rhombohedral Sb2Te3 [R-3m]
functional: optPBE-vdW
volume: 34 Å³/atom
observed: volume = 31.97 Å³/atom (302 K, diffraction)

Sc3CuO [Cmcm], +1% uniaxial strain along [100]
functional: r2SCAN
lattice constant a: 3.332 Å
lattice constant b: 11.28 Å
lattice constant c: 8.644 Å
density: 4.386 g/cm³
mean distance to the nearest neighbour: 2.354 Å
shortest distance from Sc to its first shell of neighbours: 2.257 Å

C₄H₈N₂S₂ [C2/c]
functional: LDA
remark: doubtful: it includes the strain energy of another functional's geometry
energy of formation: -0.1 eV/atom

ordered Mg₀.₄Cd₀.₂Zn₀.₄Se [I4̄m2]
functional: SevenNet-0 (machine-learned potential)
elastic constant C44: 22.19 GPa
Poisson's ratio (Hill average): 0.346
longitudinal speed of sound in a polycrystal: 4.042 km/s
transverse speed of sound in a polycrystal: 1.962 km/s
elastic Debye temperature: 221.0 K

ScAgLiAl [F-43m]
functional: PBEsol
bulk modulus: 82 GPa

ordered WMo₂Al₀.₅Ga₀.₅ [P1]
functional: HSE06
calculated band gap: 0.0 eV

Ca4N2Se [Cmcm], at 5 GPa
functional: HSE06
calculated band gap: 1.8 eV

LaP₂Ti [R3̄m]
functional: PBEsol
volume: 20 Å³/atom

Pt₂Sn₃ [R3̄c]
functional: r2SCAN
energy relative to the P63/mmc structure: 53.48 meV/atom

C₄H₁₂F₄O₂Se₂Pb₂ [P1̄], at 4.5 GPa
functional: LDA
remark: doubtful
mean electron mass: 0.89 m_e

Cd₆SSeTe₄ [P3m1]
functional: PBEsol+D3
remark: doubtful: it includes the strain energy of another functional's geometry
energy of formation: -0.4 eV/atom

C₁₄H₈S₆ [P2₁/c], at 1 GPa
functional: rVV10
hole mass (harmonic mean over directions): 2.022 m_e

CNNaO [R3m], at 12 GPa
functional: PBEsol
remark: without LO-TO splitting
top optical phonon: 2382 cm-1

γ-NOTa
functional: PBEsol
mean electron mass: 1.17 m_e

BaBiBrCa [R3̄m]
functional: PBEsol
bulk modulus: 29 GPa

PbSn₄Te₅ [I4/m]
functional: PET-OMAD-S (machine-learned potential)
lowest optical phonon at the zone centre (negative if imaginary): 26.60 cm⁻¹

As₂BaCa₂OSr [I4mm]
functional: DSH
calculated band gap: 1.6 eV

Co₅W [P6̄2m]
functional: r2SCAN
net moment: 0.9 μB/atom

ordered CsZnSb₀.₅P₀.₅ [Pmma]
functional: r2SCAN
energy relative to the P-6m2 order with 0% unlike pairs: -39.21 meV/atom

La₄NiO₈ [Cmmm], -1% uniaxial strain along [001]
functional: PBEsol
volume: 13 Å³/atom

CrFe5Zn2 [I4/mmm]
functional: r2SCAN
remark: doubtful: it relaxed to a cell whose proportions differ from the given one's by over 8%; without LO-TO splitting
top optical phonon: 293 cm-1

ordered MoBr₃.₅Cl₀.₅ [Cm]
functional: rVV10
volume: 27 Å³/atom

Cs2LiLuI6 [Fm-3m]
functional: PBEsol
energy of formation: -1.6 eV/atom

NiTe₂ [R3̄m]
functional: LDA
volume: 24 Å³/atom
observed: NiTe2 (P-3m1): volume = 22.94 Å³/atom (diffraction)